{"formula": "Sc2TaNbO8", "sg": "C2", "xc": "HSE06", "theoretical band gap [eV]": 4.92}
{"formula": "Cu2ZnGeSe4", "sg": "I-4", "xc": "LDA", "volume [Å³/atom]": 20.7, "experimental value": "Cu2ZnGeSe4 (I-42m): volume = 21.73 Å³/atom (diffraction)"}
{"formula": "LuInSi₂O₇", "sg": "#5", "xc": "PBEsol", "transverse speed of sound in a polycrystal [km/s]": 3.342, "elastic Debye temperature [K]": 483.2}
{"formula": "Sc6O", "sg": "P-31m", "case": "at 1 GPa", "xc": "SCAN+rVV10", "volume [Å³/atom]": 20.5}
{"formula": "tin carbide (Sn₃C₅)", "sg": "#215", "xc": "vdW-DF-cx", "volume [Å³/atom]": 13.0}
{"formula": "Hf-Zr-Al compound Hf₂ZrAl₃", "sg": "#65", "xc": "HSE06", "density of states within about 0.2 eV of the Fermi level [states/eV per atom]": 0.528, "shear modulus (Hill average) [GPa]": 68.07, "Young's modulus (Hill average) [GPa]": 170.1, "Poisson's ratio (Hill average)": 0.250, "longitudinal speed of sound in a polycrystal [km/s]": 5.131, "transverse speed of sound in a polycrystal [km/s]": 2.964}
{"formula": "zinc vanadium oxide (ZnV₂O₆)", "sg": "#38", "case": "at 2 GPa", "xc": "r2SCAN+D3(BJ)", "lowest optical phonon at the zone centre (negative if imaginary) [cm⁻¹]": -33.45, "mean electronic relative permittivity": 3.874, "long-wavelength refractive index (mean over directions)": 1.968}
{"formula": "B₂PAs", "sg": "#115", "xc": "PBEsol", "remark": "without LO-TO splitting", "highest zone-center phonon [cm-1]": 756}
{"formula": "Cs₂IrClBr₅", "sg": "#107", "xc": "AM05", "magnetic moment [μB/atom]": 0.12}
{"formula": "Cu-In compound Cu₂In", "sg": "#15", "case": "-1.2% biaxial strain in the (010) plane", "xc": "r2SCAN+SOC", "density of states within about 0.2 eV of the Fermi level [states/eV per atom]": 0.273, "energy relative to the unstrained cell [meV/atom]": 2.445, "mean in-plane stress, positive in tension [GPa]": -2.108}
{"formula": "LiCaBr3", "sg": "R3c", "xc": "r2SCAN", "mean electronic relative permittivity": 3.083, "long-wavelength refractive index (mean over directions)": 1.756, "birefringence (extraordinary less ordinary index)": -0.001}
{"formula": "silver palladium tin antimonide (Ag₂Pd₂SnSb)", "sg": "#99", "xc": "HISS+SOC", "density of states within about 0.2 eV of the Fermi level [states/eV per atom]": 0.312}
{"formula": "HfW2Si6", "sg": "C222", "xc": "PET-OMat-S (machine-learned potential)", "lowest optical phonon at the zone centre (negative if imaginary) [cm⁻¹]": 116.1}
{"formula": "lanthanum bismuth oxide (La₃BiO₃)", "sg": "#12", "xc": "HSE06", "remark": "without LO-TO splitting", "highest zone-center phonon [cm-1]": 466}
{"formula": "Pd-Pt-Ag compound Pd₄Pt₄Ag", "sg": "#139", "xc": "SevenNet-l3i5 (machine-learned potential)", "elastic Debye temperature [K]": 246.2}
{"formula": "NbSiAs", "sg": "#129", "case": "-3% biaxial strain in the (110) plane", "xc": "r2SCAN", "density of states within about 0.2 eV of the Fermi level [states/eV per atom]": 0.176, "Drude plasma energy (mean over directions) [eV]": 2.439, "energy relative to the unstrained cell [meV/atom]": 39.44, "mean in-plane stress, positive in tension [GPa]": -13.87}